Sc4IrAg2Zn in R-3m, #166, at 8 GPa; r2SCAN; volume 17 Å³ per atom
LuCoGa5 in P4/mmm, #123; MACE-MPA-0 (machine-learned potential); volume 17 Å³ per atom
Sr2NiH4 in I4/mmm, #139; rSCAN; volume 14 Å³ per atom
Ca2MgSbBi in Cmc21, #36; GAM; volume 31 Å³ per atom
Mn6FeGaC2 in Fm-3m, #225; PBEsol (remark: doubtful); volume 11 Å³ per atom
Hf3Ta2WN6 in P3m1, #156; SOGGA; volume 11 Å³ per atom
RhCu7 in P-6m2, #187, at 10 GPa; r2SCAN; volume 12 Å³ per atom
C8H7SbTe2 in P21, #4; r2SCAN+D3(BJ); volume 14 Å³ per atom
HgBe7S5Se3 in P3m1, #156; r2SCAN; volume 17 Å³ per atom
CuPt-ordered InAs0.5Sb0.5 in R3m, #160; r2SCAN; volume 32 Å³ per atom
cesium auride (CsAu) in Pm-3m, #221; PBEsol; volume 36 Å³ per atom [experimental value: volume = 38.71 Å³/atom (diffraction)]
Rb6Fe2O5 in Cm, #8; r2SCAN; volume 22 Å³ per atom
Ga2CS in P-4m2, #115; r2SCAN; volume 16 Å³ per atom
Ga4NP2As in P3m1; WC; volume 19 Å³ per atom
GaAl2P3 in P3m1, #156; PBEsol; volume 20 Å³ per atom
ReMo2PtTe8 in P2/m, #10; rev-vdW-DF2; volume 25 Å³ per atom
TaW5Ti in Fmm2, #42; EAM (force field); volume 16 Å³ per atom
PbHgS2 in P3m1, #156, at 2 GPa; r2SCAN; volume 29 Å³ per atom
Pt2FeNi in Imm2, #44; EAM (force field) (remark: doubtful: it relaxed to a cell whose proportions differ from the given one's by over 8%); volume 12 Å³ per atom
MgZrNi2 in Fm-3m, #225; r2SCAN; volume 15 Å³ per atom
C14H14N4O6 in P-1, #2, at 1 GPa; PET-OMat-S+D3(BJ) (machine-learned potential); volume 8 Å³ per atom [experimental value: C14H14N4O6 (P-1) at ambient pressure: volume = 9.09 Å³/atom (100 K, diffraction)]
ZnSnGePAs in P1, -2% biaxial strain in the (001) plane; PBEsol; volume 21 Å³ per atom
TaNbWMo in P4/nmm; PET-OMat-S (machine-learned potential); volume 17 Å³ per atom
Ge6Se5Te in C2/m, at 0.5 GPa; PBEsol; volume 22 Å³ per atom